Calculated properties

When AlMo2NaO8 (C2/c) is calculated with r²SCAN, the density is 3.66 g/cm³, the energy above competing phases is -2 meV/atom and the cohesive energy is 5.63 eV/atom. Experiment gives it a density of 3.638 g/cm³ (monoclinic, theoretical density from crystal structure).

We ran our DFT code (PBEsol) on SiC: 4H-SiC with 1 C, 1 O and 1 P added, in charge state −1, structure a7697f and found that its energy from the start is -5.81 eV.

When a (0001)-oriented surface of Ac4AsKTe4 (R-3m) (alternative termination) is calculated with r²SCAN, the surface energy is 0.5 J/m².

We ran PET-MAD, on a structure that it relaxed and DFT didn't on a (001)-oriented surface of In2Rh (Fddd) and found that its adsorption energy of O by a learned potential, which relaxed the structure is 0.32 eV, its adsorption energy of CO by a learned potential, which relaxed the structure is -1.76 eV and its adsorption energy of O less that of CO by a learned potential, which relaxed the structure is 2.08 eV.

When WSe2: monolayer WSe2 with 2 O and 1 H added, and 1 Se removed, structure 3ef0a7 is calculated with our DFT code (PBEsol), the energy from the start is -1.55 eV.

When NbPt8Ti (P-4m2) is calculated with r²SCAN, the volume is 15 Å³ per atom.

We ran DD-RSH-CAM, with the vacuum from r2SCAN+rVV10 on the (11-20) surface of Th2COSe (P3m1) and found that its ionisation energy by DD-RSH-CAM is 3.77 eV and its electron affinity by DD-RSH-CAM is 1.74 eV.

When LiGaGeO4 (P4122) is calculated with HSE06, the computed least direct gap is 4.85 eV.

We ran r²SCAN on Mo5SiB2 (I4/mcm) and found that its volume is 13 Å³ per atom. When Mo5SiB2 (I4/mcm) is measured, the volume is 12.47 Å³/atom (diffraction).

When Al4AuGe2La (R-3m) is calculated with r²SCAN, the energy of formation is -0.5 eV per atom.

When B2Li3O6Sc (P2_1/c) is calculated with r²SCAN, the computed least direct gap is 5.31 eV.

When β-V2O5 (P21/m) is calculated with HSE06, the computed least direct gap is 3.21 eV. Experiment gives V2O5 (Pmmn) a smallest direct gap of 2.3 eV (powder, diffuse reflectance).

We ran HSE06 on AgLaTe2 (P3m1) and found that its computed least direct gap is 2.38 eV.

We ran drift-diffusion with HSE06 capture coefficients and PBE+U band edges corrected to HSE06 on 400 nm thick Ga18In18N36 with a doping level of 1E17/cm³ and containing Li-O centers and found that its open-circuit voltage is 1.12 V.

We ran r²SCAN on LaSb2O4Cl (P4/mmm) and found that its volume is 17 Å³ per atom.

When MgO3Se (R-3) is calculated with r2SCAN+rVV10, the energy of formation is -1.8 eV per atom. In experiments on MgO3Se (amorphous), the formation enthalpy is -892.22 kJ/mol (298 K).

When norbergite-type Al3BO6 is calculated with BEEF-vdW, the volume is 9 Å³ per atom.

We ran r²SCAN on CaBe2Ge2-type HoIr2Si2 and found that its volume is 16 Å³ per atom.

When a (210)-oriented surface of CdNdSn (Pnma) is calculated with RPBE, the adsorption energy of H by RPBE is 0.07 eV, the adsorption energy of CH3 by RPBE is 1.04 eV and the adsorption energy of H less that of CH3 by RPBE is -0.97 eV.

We ran r2SCAN+rVV10 on the (10-10) surface of BaSr2Pt3 (P-62m) and found that its surface energy is 0.9 J/m².

When a (001)-oriented surface of Ba2NiSn3 (Pmmn) (spin polarization neglected) is calculated with PBE, the work function is 1.9 eV.

We ran band alignment in G0W0 (on r2SCAN's bands) on a (100)-oriented surface of O7P2Ti (P2_1) and found that its ionisation energy by G0W0 is 10.73 eV and its electron affinity by G0W0 at the most stable face is 5.00 eV.

We ran VASP (PBE, half hole) on the Si–NH–Si dimer capped with H3CO on the left and F on the right and strained by +1.5% and found that its O 1s shift is -0.27 eV and its Si 2p shift of the right atom is 1.60 eV.

When a (001)-oriented surface of PPd9 (Cm) is calculated with r²SCAN, the surface energy is 1.4 J/m².

When 2H-CuInO2 (P6_3/mmc) is calculated with r2SCAN+rVV10, the energy of formation is -1.4 eV per atom.

We ran VASP (PBE) on 31 nm Ge:Ga ([Ga] = 3.2×10²⁰ cm⁻³) on Ge:P ([P] = 1×10¹⁷ cm⁻³) after a 800 °C/2.8 s anneal and found that its active dopant at the surface is 29.0 10¹⁹ cm⁻³.

We ran r²SCAN on a (0001)-oriented surface of BHfHg2 (P-3m1) and found that its surface energy is 0.5 J/m².

We ran a learned potential, which relaxed it where DFT didn't on Ba2ScRh3 (Immm) and found that its volume, as a learned potential alone relaxes it is 24.31 Å³ per atom, its formation energy, as a learned potential alone relaxes it is -0.301 eV per atom and its energy above rivals, as a learned potential alone relaxes it is 167 meV per atom.

When BaLiPd (P6_3/mmc) is calculated with r²SCAN, the net moment is 0.0 μB per atom.

We ran our DFT code (PBEsol) on Si: silicon with 1 B and 1 Sb added, and 4 Si removed, structure 67a8c6 and found that its energy from the start is -0.44 eV.

We ran r²SCAN on Bi2Se6Sn3 (Cmcm) and found that its computed least direct gap is 0.32 eV.

When AlCr2O8Tl (C2/m) is calculated with r²SCAN, the energy of formation is -2.0 eV per atom.